Computed values

Within HSE, ScHfBi (P4/nmm) is found to have a calculated bandgap energy of 0.00 eV.
The (110) surface of LaY4Al5 (P4/mmm) (10.2 Å film) was studied in HSE03+SOC, where its calculated bandgap energy equals 0.00 eV.
The (1 1 0) facet of Ti3CN2 (Cmcm) (slab thickness = 8.0 Å) was studied in GGA-PBEsol, where its calculated bandgap energy equals 0.00 eV.
Within r2SCAN+SOC, the (010) surface of MgY3Ir2RhZn2 (Amm2) (12.3 Å film) is found to have a calculated bandgap energy of 0.00 eV.
Within HSE, BaSbO3 (R-3) is found to have a calculated bandgap energy of 1.55 eV. In the lab, BaSbO3 (breathing-distorted cubic perovskite, Fm-3m) shows a smallest direct gap of 2.54 eV (powder, 300 K, diffuse reflectance spectroscopy).
TiIr4Al5 (P4/mmm) was studied in rev-vdW-DF2, where its calculated bandgap energy equals 0.00 eV.
Within HSE, the (1 1 0) facet of Co5Pt4 (I4/mmm) (slab thickness = 11.1 Å) is found to have a calculated bandgap energy of 0.00 eV.
Within LDA, Cs2MoO2S2 (C2/c) (remark: doubtful: it relaxed to a cell whose proportions differ from the given one's by over 8%) is found to have a calculated bandgap energy of 1.94 eV.
The (10-10) surface of CoPtCu4 (P-3m1) (6.7 Å film) was studied in PBEsol+DMFT, where its calculated bandgap energy equals 0.00 eV.
Zn2SnGeN4 (Pmn21) was studied in HSE, where its calculated bandgap energy equals 1.95 eV.
Within HSE, a (110) film of TaNiGa (about 12 Å thick, with In for the outermost Ga) is found to have a calculated bandgap energy of 0.00 eV.
Within HSE12, SrZrO3 (C2/c) is found to have a calculated bandgap energy of 6.24 eV.
Within evGW0@PBEsol, ordered In0.5Al0.5P0.25Sb0.25As0.5 (Cmm2) is found to have a calculated bandgap energy of 0.91 eV.
Within GW (G0W0 from PBEsol), K2BiSbS2Se2 (Cm) is found to have a calculated bandgap energy of 1.53 eV.
Within TASK, the (1 0 0) facet of CeRu2P2 (I4/mmm) (slab thickness = 4.0 Å) is found to have a calculated bandgap energy of 0.00 eV.
The (100) surface of Ba3Al2Sn2 (Immm) (4.6 Å film) was studied in HSE, where its calculated bandgap energy equals 0.00 eV.